First-principles data

We ran r2SCAN+SOC on Lu (space group P63/mmc) and found that its density of states within about 0.4 eV of the Fermi level is 1.463 states/eV per atom.

We ran PBEsol on Li$_{2}$MnBr$_{4}$ (space group #65) and found that its largest spin moment on one atom is 4.391 μB, its magnetocrystalline anisotropy (positive for an easy axis) is -0.008 meV/atom, its magnetocrystalline anisotropy per volume (positive for an easy axis) is -0.059 MJ/m³ and its orbital moment of the most magnetic element is 0.011 μB.

When Sc4Zn2SeS (space group C2/m) (2 + 2 superlattice) is calculated with r²SCAN, the density is 4.551 g/cm³, the mean distance to the nearest neighbour is 2.602 Å, the lattice constant a is 21.09 Å, the lattice constant b is 3.751 Å, the lattice constant c is 7.778 Å and the β of the conventional cell is 90.17 °.

We ran r²SCAN on ZnCdAs4 (space group F222) (1 + 1 superlattice) and found that its bulk modulus is 49 GPa.

When CoNi$_{3}$Al$_{2}$ (space group #8) is calculated with PBEsol, the mean distance from Ni to its 12 nearest neighbours is 2.514 Å.

We ran r²SCAN on MgIrRuCoC (space group Pmm2) (2 + 2 superlattice) and found that its formation energy is 0.0 eV/atom.

We ran r²SCAN on Ba$_{2}$Sr$_{2}$AgAuO$_{4}$F$_{2}$ (space group #8) (2 + 2 superlattice) and found that its formation energy is -2.5 eV/atom.

We ran PBEsol on tetragonal AGS and found that its calculated band gap is 0.8 eV. In the lab, it shows a band gap of 2.6 eV.

When ZnCdSb2P2 (space group Pm) (1 + 1 superlattice) is calculated with r²SCAN, the density of states within about 0.4 eV of the Fermi level is 0.330 states/eV per atom.

When Sr$_{2}$Rh (space group #225) is calculated with MS-B86bl (remark: doubtful: it includes the strain energy of another functional's geometry), the formation energy is 0.0 eV/atom.

We ran rVV10 on NbPtSe$_{3}$Te (space group #156) and found that its volume is 24 Å³/atom.

When ZrNiAuSi$_{2}$ (space group #119) is calculated with PBEsol, the formation energy is -0.6 eV/atom.

We ran r²SCAN on MnRuP$_{4}$ (space group #10) and found that its mean distance from P to its 4 nearest neighbours is 2.310 Å.

We ran HSE06 on scheelite-type calcium molybdate (space group #88) and found that its calculated band gap is 5.0 eV. Experimentally, it has a band gap of 4.5 eV (tetragonal scheelite, single crystal, optical absorption).

When MnFeB (space group P4/nbm) (2 + 2 superlattice) is calculated with r²SCAN, the net magnetic moment is 1.1 μB/atom.

When Mg$_{2}$Au$_{4}$AlGa (space group #187) (2 + 2 superlattice) is calculated with PBEsol+D3(BJ) (remark: doubtful: differences from other cells or methods may come from unequal k-meshes, smearings or other settings), the density of states within about 0.4 eV of the Fermi level is 0.204 states/eV per atom.

We ran HSE06 on Sr2LiAgIn4Sn2 (space group Amm2) (1 + 1 superlattice) and found that its density of states within about 0.4 eV of the Fermi level is 0.186 states/eV per atom.

When Sc$_{4}$Ir$_{2}$CoNi (space group #166) (1 + 1 superlattice) is calculated with MACE-MPA-0 (machine-learned potential), the formation energy is -0.8 eV/atom.

When ScAgCuGa (space group F-43m) is calculated with PBEsol, the bulk modulus is 112 GPa.

When Ti2Ni (space group I4/mmm) is calculated with LAK, the density of states within about 0.4 eV of the Fermi level is 0.789 states/eV per atom.

When Ti$_{3}$Te (space group #63) is calculated with r²SCAN, the density is 6.089 g/cm³, the mean distance to the nearest neighbour is 2.687 Å, the lattice constant a is 3.525 Å, the lattice constant b is 9.951 Å, the lattice constant c is 8.433 Å and the mean distance from Te to its 9 nearest neighbours is 2.763 Å.

We ran PBEsol on Sc2C3N6 (space group C2/m) and found that its mean electron effective mass is 0.81 m_e.

We ran MACE-MPA-0 (machine-learned potential) on Rh$_{3}$Ir (space group #194) and found that its volume is 14 Å³/atom.

We ran HSE12s+SOC on Hf$_{2}$Ti$_{2}$In$_{2}$AlGa (space group #25) (1 + 1 superlattice) and found that its volume is 19 Å³/atom.